HSEsol gives monoclinic As2BrCl3Cs10S8 (Cm) a computed band gap of 3.41 eV.

DFT (r2SCAN) gives trigonal AsHgO3 (P-31m) a shear elastic modulus of 32 GPa and a Young's modulus E of 86 GPa.

DFT (r2SCAN) gives orthorhombic Hf6InN4 (Cmcm) a shear elastic modulus of 101 GPa and a Young's modulus E of 259 GPa.

DFT (r2SCAN) predicts that Chevrel LiMo6Se8 (remark: the magnetic order is undecided) has a magnetic moment per atom of 0.03 Bohr magnetons per atom.

DFT (r2SCAN) predicts that monoclinic CuGe24Pt11 (P2/m) has a heat of formation of -0.28 eV/atom.

r2SCAN+U predicts that orthorhombic BaNpO4 (Pbcm) has a compression modulus of 102 GPa.

DFT (r2SCAN) gives CsCl-type CdSr(110) (remark: on (110), next to Sr) an E_a(H2(g) dissociative adsorption, r2SCAN) of 0.091 eV and a H2 dissociation TS energy (r2SCAN) of 0.09 eV.

hybrid DFT (HSE06) predicts that wolframite-type InO4V has a min[E_CB2(k) − E_CB1(k)] for k near the CBM (HSE06, up to 5 eV) of 0.55 eV.

r2SCAN+rVV10 gives orthorhombic BrHg2In (Cmcm) a magnetic moment per atom of 0.00 Bohr magnetons per atom.

DFT (r2SCAN) predicts that cubic N2Sn (Pa-3) has a magnetic moment per atom of 0.00 Bohr magnetons per atom.

DFT (r2SCAN) gives orthorhombic K2O2Pd (Immm) a magnetic moment per atom of 0.00 Bohr magnetons per atom.

hybrid DFT (HSE06) predicts that orthorhombic As2Cs2Pt (Cmcm) has a computed band gap of 1.53 eV.

HSE06+D3 gives rhombohedral InSe3Si (R-3) a magnetic moment per atom of 0.00 Bohr magnetons per atom.

r2SCAN+rVV10 predicts that Zn2NBr (Pnma) has a shear elastic modulus of 25 GPa and a Young's modulus E of 66 GPa.

DFT (r2SCAN) predicts that the (0001) surface of Cu3Sn (P63/mmc) (remark: on (0001), next to Cu) has an E_a(H2(g) dissociative adsorption, r2SCAN) of 0.861 eV and a H2 dissociation TS energy (r2SCAN) of 0.86 eV.

hybrid DFT (HSE06) gives orthorhombic LuNaO6Ti2 (Pmn21) a computed direct gap E_g^dir of 4.16 eV.

DFT (r2SCAN) predicts that tetragonal Os2Ta2Tb(105) (I4/mmm) has a surface formation energy of 2.14 J/m².

DFT (r2SCAN) gives tetragonal Mg3N4SiSr(100) (I41/a) a surface formation energy of 1.58 J/m².

r2SCAN+rVV10 predicts that rhombohedral PbSnTe2 (R-3m) has a compression modulus of 46 GPa.

MS2 predicts that hexagonal Al6Pt4Sm (P-6m2) (remark: 4f moments left out) has a magnetic moment per atom of 0.00 Bohr magnetons per atom.

DFT (r2SCAN) predicts that orthorhombic Ag2AlSr2(211) (Immm) has a surface formation energy of 0.67 J/m².

DFT (r2SCAN) gives orthorhombic Ni6Pb5Sc3 (Immm) a compression modulus of 103 GPa.

DFT (r2SCAN) gives hexagonal Si3Ta5 (P-62m) (non-spin-polarized) a heat of formation of -0.55 eV/atom. Experimentally, Si3Ta5 (I4/mcm) has a formation enthalpy of -335 kJ/mol (298 K).

r2SCAN+rVV10 predicts that orthorhombic Ag3La2Mg5 (Cmc21) has a shear elastic modulus of 15 GPa and a Young's modulus E of 41 GPa.

DFT (r2SCAN) gives cubic Ba3In4Ir4 (I-43m) a magnetic moment per atom of 0.00 Bohr magnetons per atom.

r2SCAN+rVV10 predicts that tetragonal Ag2AlGaSe4 (I-4) has a volumetric mass density of 5.35 g/cc, a decomposition energy ΔE_d (compound minus competing phases) of 1 meV atom⁻¹ and an atomisation energy per atom of 3.59 eV/atom.

DFT (r2SCAN) predicts that orthorhombic Ru2SiY(150) (Cmcm) has a work function φ of 4.09 eV.

the study of adsorption in HSE06+D4 (starting from r2SCAN's structures) predicts that AlCV2 MAX phase(10-10) has an E_ads(H) from HSE06+D4 of -0.62 eV.

DFT (r2SCAN) gives orthorhombic GeMgN4Sr3 (Pnna) a cell volume per atom of 16.4 Å³/atom. When it is measured, the volume is 16.37 Å³/atom (diffraction).

hybrid DFT (HSE06) predicts that tetragonal AgCuSnTe4Zn (I-4) has a computed direct gap E_g^dir of 0.44 eV and a computed SOC-corrected band gap of 0.20 eV.

DFT (r2SCAN) gives hexagonal AlZr3 (P63/mmc) a computed band gap of 0.00 eV. Measurements on AlZr3 (Pm-3m) find a band gap of 0 eV (a metal, no gap).

DFT (r2SCAN) gives Ag_i in hexagonal Ge2Ni5 (P63cm) (remark: with one Ni atom pushed out of its site) a ΔV on adding one Ag atom of 15.3 Å³.